{"compound": "BaAu2Zn2", "space_group": "I4/mmm", "method": "r²SCAN", "mean atomic volume [A^3/atom]": 23}
{"compound": "monoclinic CuCdAlS3 (copper cadmium aluminum sulfide)", "space_group": "Cm", "method": "r²SCAN+SOC", "mean atomic volume [A^3/atom]": 20}
{"compound": "cubic Hf-Ti-Rh-Bi compound Hf3TiRh4Bi4", "space_group": "P-43m", "method": "AM05", "mean atomic volume [A^3/atom]": 21}
{"compound": "orthorhombic SrInAlTeSe3", "space_group": "Aem2", "method": "r²SCAN", "mean atomic volume [A^3/atom]": 31}
{"compound": "tetragonal Zr2Si2TeSe", "space_group": "P4mm", "system": "under biaxial strain of +2% in the (110) plane", "method": "PBEsol", "mean atomic volume [A^3/atom]": 20}
{"compound": "Ba-I", "system": "under biaxial strain of -1.5% in the (001) plane", "experiment": "unstrained Ba (Im-3m): volume 62.50 Å³/atom (5 K, diffraction)", "method": "r²SCAN+D3(BJ)-ATM", "mean atomic volume [A^3/atom]": 62}
{"compound": "ScZrGe2As2", "space_group": "P4mm", "method": "MACE-MPA-0 (machine-learned potential)", "mean atomic volume [A^3/atom]": 19}
{"compound": "tetragonal Au-In-Ga compound AuInGa2", "space_group": "P4/mmm", "method": "r²SCAN", "mean atomic volume [A^3/atom]": 20}
{"compound": "hexagonal InGaSb (indium gallium antimonide)", "space_group": "P63/mmc", "method": "rev-vdW-DF2", "mean atomic volume [A^3/atom]": 26}
{"compound": "trigonal MoVS2Se2", "space_group": "P3m1", "system": "under 4 GPa pressure", "method": "LDA", "mean atomic volume [A^3/atom]": 17}
{"compound": "Al2PAs", "space_group": "P3m1", "system": "+1.2% biaxial strain in the (0001) plane", "method": "PBEsol", "mean atomic volume [A^3/atom]": 22}
{"compound": "Ba2AuSi", "space_group": "R3m", "method": "PET-OMAD-S (machine-learned potential)", "mean atomic volume [A^3/atom]": 38}
{"compound": "monoclinic Nb3VO10 (niobium vanadium oxide)", "space_group": "Pm", "method": "rVV10", "mean atomic volume [A^3/atom]": 14}
{"compound": "hexagonal Mn-In compound MnIn", "space_group": "P6/mmm", "method": "HSE06", "mean atomic volume [A^3/atom]": 23}
{"compound": "CaNiGeSi2", "space_group": "I4mm", "method": "r²SCAN", "mean atomic volume [A^3/atom]": 17}
{"compound": "hexagonal Ba-Rh-Mg compound BaRh2Mg3", "space_group": "P6/mmm", "method": "HSE06", "mean atomic volume [A^3/atom]": 22}
{"compound": "trigonal Ga2NP", "space_group": "P3m1", "method": "PBEsol", "mean atomic volume [A^3/atom]": 15}
{"compound": "orthorhombic MgCd2ZnO4 (magnesium cadmium zinc oxide)", "space_group": "Amm2", "method": "r²SCAN", "mean atomic volume [A^3/atom]": 14}
{"compound": "tetragonal WO3 (tungsten oxide)", "space_group": "P-421m", "experiment": "WO3 (P21/c): volume 13.24 Å³/atom (diffraction)", "method": "r²SCAN+rVV10", "mean atomic volume [A^3/atom]": 14}
{"compound": "rhombohedral KTlPb2Cl6 (potassium thallium lead chloride)", "space_group": "R3", "system": "under biaxial strain of +2% in the (10-10) plane", "method": "PET-MAD-S 1.6 (machine-learned potential)", "mean atomic volume [A^3/atom]": 34}
{"compound": "Ba2SrCa", "space_group": "Cmmm", "method": "PBEsol", "mean atomic volume [A^3/atom]": 51}
{"compound": "Ta", "space_group": "Im-3m", "experiment": "volume 18.01 Å³/atom (diffraction)", "method": "LDA", "mean atomic volume [A^3/atom]": 17}
{"compound": "trigonal BaPbWO6 (barium lead tungsten oxide)", "space_group": "P312", "method": "PET-MAD-S 1.6 (machine-learned potential)", "mean atomic volume [A^3/atom]": 16}
{"compound": "tetragonal Mo-Ga-Al compound MoGa2Al", "space_group": "I4/mmm", "method": "WC", "mean atomic volume [A^3/atom]": 15}
{"compound": "orthorhombic Pt-Cu compound PtCu", "space_group": "Pmmn", "method": "PET-OMAD-S (machine-learned potential)", "mean atomic volume [A^3/atom]": 13}
{"compound": "TeO2", "space_group": "Pmc21", "experiment": "TeO2 (P41212): volume 14.66 Å³/atom (diffraction)", "method": "SCAN+rVV10", "mean atomic volume [A^3/atom]": 15}
{"compound": "Ga3AlBP5", "space_group": "R3m", "system": "-1.5% uniaxial strain along [11-20]", "method": "PET-MAD-S 1.6+D3(BJ) (machine-learned potential)", "mean atomic volume [A^3/atom]": 18}
{"compound": "YAlSn", "space_group": "P-6m2", "method": "SCAN", "mean atomic volume [A^3/atom]": 24}
{"compound": "rhombohedral KLi2P (potassium lithium phosphide)", "space_group": "R-3m", "method": "r²SCAN0", "mean atomic volume [A^3/atom]": 22}
{"compound": "MnRuAuAl", "space_group": "F-43m", "method": "PET-OMat-S (machine-learned potential)", "mean atomic volume [A^3/atom]": 15}
{"compound": "monoclinic MgCu2SnSe3Te", "space_group": "Cm", "method": "HSE06", "mean atomic volume [A^3/atom]": 26}
{"compound": "monoclinic CuAl2Se3I", "space_group": "Cm", "system": "under 8 GPa pressure", "method": "SevenNet-0 (machine-learned potential)", "mean atomic volume [A^3/atom]": 22}